Simulation summary

Task: estimate the DFT (PBEsol) result for Ca2MgPAs (Cmc21) (+0.8% biaxial strain in the (010) plane).
Answer: lowest zone-centre optic mode frequency (negative when imaginary) 93.81 cm^-1, mean high-frequency relative permittivity 8.755 and direction-averaged n(0) 2.959

Q: What does r2SCAN meta-GGA give for ordered In₀.₂Ga₀.₆Al₀.₂N (R3m, rhombohedral)?
A: The ΔH_f is -0.66 eV atom⁻¹.

Task: estimate the DFT (PBEsol) result for Nb₂Ge (P4/nmm, tetragonal).
Answer: lowest zone-centre optic mode frequency (negative when imaginary) 95.33 cm^-1

Task: estimate the r2SCAN meta-GGA result for CdAg (I4₁/amd, tetragonal) (constrained to the AuAg lattice).
Answer: mean nearest-neighbour distance 2.905 Å and ⟨d_NN⟩ (Cd site, 12-fold coordination) 2.908 Å

Task: estimate the HSE06 hybrid DFT result for MnP-type nickel germanide.
Answer: mean atomic volume 13.2 Å^3/atom
In experiments on it, the volume is 13.40 Å³/atom (diffraction).

Q: What does DFT (PBEsol) give for LaAu₄ (I4/mmm, tetragonal)?
A: The near-Fermi-level density of states (DOS, window half-width ≈ 0.4 eV) is 0.380 states/eV per atom, the Hill-averaged shear modulus G_H is 19.38 GPa, the Hill-averaged Young's modulus is 55.05 GPa, the stiffness matrix element C11 is 158.8 GPa, the stiffness matrix element C12 is 112.7 GPa and the stiffness matrix element C13 is 86.81 GPa.

Q: What does r2SCAN meta-GGA give for BaBi2S4 (Cmcm)?
A: The ΔH_f is -1.05 eV atom⁻¹.

Q: What does SevenNet-0 (machine-learned potential) give for Sr3Ca5Ru2N8 (P1)?
A: The bulk modulus is 44 GPa.

Task: estimate the DFT (PBEsol) result for La2TaNb3Ru4 (C222).
Answer: near-Fermi-level density of states (DOS, window half-width ≈ 0.2 eV) 0.786 states/eV per atom, Hill-averaged shear modulus G_H 36.94 GPa, Hill-averaged Young's modulus 102.3 GPa, Hill-averaged Poisson ratio 0.385, longitudinal wave speed c_L in a polycrystal 4.598 km/s and polycrystalline transverse sound velocity 1.989 km/s

Q: What does r2SCAN meta-GGA give for ordered Sc₀.₆₂₅Ga₀.₃₇₅N (R-3m, rhombohedral)?
A: The ΔH_f is -1.41 eV atom⁻¹.

Q: What does DFT (PBEsol) give for Mg₆NbV₂Pb₃ (C2/m, monoclinic) (constrained to the Mg₆Ti₂NbPb₃ lattice)?
A: The lowest zone-centre optic mode frequency (negative when imaginary) is 60.17 cm^-1.

Q: What does DFT (PBEsol) give for In7P3As3Sb (R3m) (remark: metallic, and in good metals electrons carry most of the heat; the lattice part leaves out scattering by electrons, so may be too high)?
A: The lowest zone-centre optic mode frequency (negative when imaginary) is 23.47 cm^-1, the κ_l,avg (300 K) is 9.515 W/(m·K), the κ_L perpendicular to c at 300 K is 10.49 W/(m·K), the κ_ph ∥ c at 300 K is 7.569 W/(m·K) and the average κ_L at 300 K (isotopically pure) is 9.539 W/(m·K).

Task: estimate the MACE-MPA-0 (machine-learned potential) result for InSbNAs (R3m, rhombohedral).
Answer: mean atomic volume 23.6 Å^3/atom

Task: estimate the r2SCAN+SOC result for Ca₂La₄CoNi₃ (Cm, monoclinic) (biaxial ε_∥ = +2%, (001) plane).
Answer: mean atomic volume 27.0 Å^3/atom

Task: estimate the QSGW result for rock-salt magnesium telluride (pressure: 0.5 GPa).
Answer: computed min. direct gap 3.716 eV
In the lab, MgTe (F-43m) at ambient pressure shows a band gap of 3.6 eV.

Task: estimate the MACE-MPA-0 (machine-learned potential) result for Mg₃Pt₂In (P4/mmm, tetragonal).
Answer: stiffness matrix element C44 29.76 GPa, Hill-averaged Poisson ratio 0.341, longitudinal wave speed c_L in a polycrystal 3.369 km/s, polycrystalline transverse sound velocity 1.655 km/s and θ_D from the mean sound velocity 210.2 K

Q: What does r2SCAN+D3(BJ) give for paraguanajuatite (bismuth selenide) (remark: without LO-TO splitting)?
A: The highest optical phonon frequency at Γ is 184 cm^-1.
Measurements on it find a highest zone-centre phonon of 174.5 cm⁻¹ (single crystal, Raman scattering).

Task: estimate the PBEsol+DMFT result for HfPdGe (P-6m2, hexagonal).
Answer: highest long-lived on-site d-electron moment in the paramagnetic (PM) phase 0.000 μB, instantaneous d-shell moment (maximum over sites) 0.787 μB and quasi-particle mass in units of the bare band mass 1.007

Task: estimate the r2SCAN meta-GGA result for RbMgTlF₄ (I4mm, tetragonal).
Answer: a 4.031 Å, c-axis lattice parameter 14.04 Å, ρ 5.678 g/cm3 and mean nearest-neighbour distance 2.238 Å

Task: estimate the r2SCAN meta-GGA result for NiCr₂SnO₆ (R3, rhombohedral).
Answer: highest spin magnetic moment among all atomic sites 2.602 μB

Task: estimate the DFT (PBEsol) result for HfS2 (Pbca).
Answer: lowest zone-centre optic mode frequency (negative when imaginary) 53.56 cm^-1

Task: estimate the r2SCAN meta-GGA result for LiAg (Fd-3m, cubic).
Answer: near-Fermi-level density of states (DOS, window half-width ≈ 0.2 eV) 0.314 states/eV per atom

Q: What does HSE06 hybrid DFT give for zirconium molybdate (ZrMo₂O₈) (Pmn2₁, orthorhombic) (biaxial ε_∥ = +0.8%, (001) plane)?
A: The computed min. direct gap is 4.829 eV.

Task: estimate the CHGNet 0.3.0 (machine-learned potential) result for RbY₂InS₄ (P-6m2, hexagonal) (biaxial ε_∥ = -1%, (11-20) plane).
Answer: elastic strain energy 0.812 meV/atom and mean biaxial stress (tension positive) -0.468 GPa

Q: What does DFT (PBEsol) give for AuInSn (F-43m)?
A: The mean atomic volume is 24.0 Å^3/atom.

Q: What does HSE06 hybrid DFT give for NbVMo2 (Fm-3m)?
A: The bulk modulus is 242 GPa.

Task: estimate the LDA (VWN) result for ordered Mo₀.₅W₀.₅Fe₄ (Cmmm, orthorhombic).
Answer: near-Fermi-level density of states (DOS, window half-width ≈ 0.4 eV) 0.873 states/eV per atom, spin polarization ratio near the Fermi energy 12.61 % and highest spin magnetic moment among all atomic sites 2.476 μB

Task: estimate the MEAM (force field) result for CoNi₄ (Immm, orthorhombic) (remark: without LO-TO splitting).
Answer: highest optical phonon frequency at Γ 323 cm^-1

Task: estimate the DFT (PBEsol) result for MoCoAl₅ (P4/mmm, tetragonal).
Answer: lowest zone-centre optic mode frequency (negative when imaginary) 157.3 cm^-1

Q: What does HSE06 hybrid DFT give for Ta₃RuCd₂ (P4/mmm, tetragonal) (remark: doubtful: it includes the strain energy of another functional's geometry)?
A: The ΔH_f is 0.09 eV atom⁻¹.

Task: estimate the DFT (PBEsol) result for Al₇P₃As₄ (R3m, rhombohedral).
Answer: direction-averaged n(0) 2.994

Task: estimate the DFT (PBEsol) result for Ag₃Al (P-6m2, hexagonal).
Answer: near-Fermi-level density of states (DOS, window half-width ≈ 0.2 eV) 0.213 states/eV per atom, mean Fermi speed 10.48 10⁵ m/s, Hill-averaged shear modulus G_H 39.58 GPa, Hill-averaged Young's modulus 106.4 GPa, stiffness matrix element C11 161.4 GPa and stiffness matrix element C12 86.00 GPa